[PBE] Be4CdSSe4 (space group #44): energy of formation = -0.75 eV per atom
[PBE] Ga5NAs4 (space group #160): volume = 21.3 Å³ per atom
[LDA] Hf2NS (space group #123): computed band gap = 0.00 eV
[HSE06@PBE] rutile-type ZrO2 (space group P42/mnm): computed band gap = 5.68 eV [measured: ZrO2 (phase not stated): band gap = 5.8 eV (indirect)]
[PBEsol] ordered Mg0.5Zn0.5Se (space group #166), -2% uniaxial strain along [0001]: lowest optical phonon at the zone centre (negative if imaginary) = 74.66 cm⁻¹
[HSE06@PBE] SnGeSiN4 (space group #6), +0.5% uniaxial strain along [100]: computed smallest direct gap = 2.999 eV
[PBEsol] Mg7La (space group P4/mmm): energy of formation = -0.03 eV per atom
[revPBE] NiCo2Fe3 (space group #123) (remark: doubtful: it includes the strain energy of another functional's geometry): energy of formation = -0.05 eV per atom
[rigid-ion Morse (force field)] GeSiO4 (space group Cmmm), +2% biaxial strain in the (001) plane: energy relative to the unstrained cell = 9.594 meV/atom, mean in-plane stress, positive in tension = 8.155 GPa
[LDA] Nb2O5 (space group #25), +4.5% biaxial strain in the (001) plane: mean electron mass = 0.53 electron masses [measured: Nb2O5 (α): electron mass = 4 m_e (oxygen-deficient, n-type, Seebeck effect)]
[PBE] ordered Sn0.2Si0.3Ge0.5 (space group #160), -2.25% biaxial strain in the (11-20) plane: density of states within about 0.2 eV of the Fermi level = 0.064 states/eV per atom, energy relative to the unstrained cell = 10.99 meV/atom, mean in-plane stress, positive in tension = -3.047 GPa
[r2SCAN] CeC3O6H3 (space group #160), +2% biaxial strain in the (0001) plane, other dimensions held: density of states within about 0.4 eV of the Fermi level = 0.220 states/eV per atom, spin polarisation near the Fermi level = 100 %, largest spin moment on one atom = 0.969 μB
[PBEsol] ZnMgSiO4 (space group #24): hole mass (harmonic mean over directions) = 3.040 m_e
[PET-OMAD-S+D3(BJ) (machine-learned potential)] kochkarite (Bi4PbTe7), -0.75% biaxial strain in the (0001) plane: energy relative to the unstrained cell = 0.450 meV/atom, mean in-plane stress, positive in tension = -0.325 GPa
[HSE06@PBE] zinc-blende CdTe (space group F-43m): computed band gap = 1.35 eV [measured: band gap = 1.56 eV (bulk)]
[PBEsol] FeLaO3 (space group #62), +1.5% biaxial strain in the (010) plane: volume = 11.4 Å³ per atom [measured: unstrained FeLaO3 (Pnma): volume = 12.10 Å³/atom (50 K, diffraction)]